Formula; Space group; Case; Method; Remark; Result; lab value
willemite-II Si₃N₄; -; under 8 GPa; PBE0@PBE; -; calculated smallest direct gap 6.532 eV; Si3N4 (c (cubic), Fd-3m) at ambient pressure: band gap 4.8 eV
PtCu; Pm-3m; -; MS2; -; volume 13.1 Å³ per atom; -
Cd4Zn2S3Se3; P3m1; -; PBEsol+U; -; hole mass (harmonic mean over directions) 0.292 m_e; -
rhombohedral ZnSiN₂; R3m; -2% equibiaxial strain in (0001); DFT-PBE; -; lowest optical phonon at the zone centre (negative if imaginary) 161.3 cm⁻¹; -
ZnSnS₂; -; 2D form, same cell size and shape as SnZnSe₂; DFT-r2SCAN; doubtful; ionization energy 6.22 eV; -
monoclinic ordered Mg₀.₅Zn₀.₅SiN₂; P2₁; ε_[001] = -4.5%, uniaxial; PBE+D3(BJ); doubtful; hole mass (harmonic mean over directions) 1.439 m_e; -
ferroelectric LiNbO3; R3c; -; DFT-r2SCAN; doubtful; electron effective mass 1.12 electron masses; -
TiSiO4; F-43m; -0.75% biaxial strain in the (001) plane; LDA+U; -; "energy relative to the unstrained cell 0.570 meV/atom; mean in-plane stress, positive in tension -0.594 GPa"; -
tetragonal AgCr₃N; P-4m2; -; DFT-PBEsol; -; calculated band gap 0.00 eV; -
rhombohedral ordered CdS₀.₂Se₀.₄Te₀.₄; R3m; +1% [0001] uniaxial strain, lateral dimensions fixed; PBE+D3; doubtful: the gap is so narrow that the bands may be crossed or inverted; calculated smallest direct gap 0.080 eV; -
Ag4Cu3Al; Pmm2; +1% biaxial strain in the (100) plane; DFT-r2SCAN; -; "density of states within about 0.2 eV of the Fermi level 0.274 states/eV per atom; energy relative to the unstrained cell 1.110 meV/atom; mean in-plane stress, positive in tension 1.438 GPa"; -
SnTiSe₄; -; 2D form; DFT (LDA); -; "mean distance to the nearest neighbour 2.564 Å; height between the outermost atoms 3.138 Å; lattice constant a 3.556 Å; lattice constant b 6.468 Å; mean distance from the Ti site to its 6 nearest neighbours 2.542 Å"; -
monoclinic SiO₂; Cc; -; non-SCC DFTB (tight binding); -; volume 14.3 Å³ per atom; volume 14.74 Å³/atom (diffraction)
HfCoIr2Si4; Pm; -; PET-MAD-S 1.6 (machine-learned potential); -; volume 14.3 Å³ per atom; -
orthorhombic WTiSi₄; F222; -; optB86b-vdW; -; volume 13.8 Å³ per atom; -
rock-salt MgO; -; -; DFT-r2SCAN; doubtful; "mean distance to the nearest neighbour 2.097 Å; mean distance from the Mg site to its 6 nearest neighbours 2.097 Å"; -
cubic PdNi₃; Fm-3m; -; DFT-PBEsol; -; volume 11.6 Å³ per atom; -
monoclinic ordered Hf₀.₂₅Zr₀.₇₅N; C2/m; -; DFT-r2SCAN; -; "lattice constant a 10.72 Å; lattice constant b 3.228 Å; lattice constant c 5.599 Å; density 8.844 g/cm³; mean distance to the nearest neighbour 2.257 Å; β of the conventional cell 100.0 °"; -
YPt2InP; P4/nmm; -; PET-MAD-S 1.6 (machine-learned potential); without LO-TO splitting; highest zone-center phonon 308 cm⁻¹; -
monoclinic ordered YSc₀.₅In₀.₂₅Ga₀.₂₅N₂; Cm; -1.2% equibiaxial strain in (001); CHGNet 0.3.0 (machine-learned potential); -; "energy relative to the unstrained cell 2.763 meV/atom; mean in-plane stress, positive in tension -2.838 GPa"; -
CdO; Fm-3m; -; PBE+D3; doubtful; density of states within about 0.4 eV of the Fermi level 0.045 states/eV per atom; -
double perovskite ScNaCs₂Cl₆; -; -; optB88-vdW; -; volume 28.6 Å³ per atom; -
B2 MgAg; Pm-3m; at 8 GPa; MACE-MPA-0 (machine-learned potential); -; volume 16.6 Å³ per atom; MgAg (Pm-3m) at ambient pressure: volume 18.16 Å³/atom (diffraction)
rhombohedral GeHfN₂; R-3m; -; rVV10; -; volume 13.2 Å³ per atom; -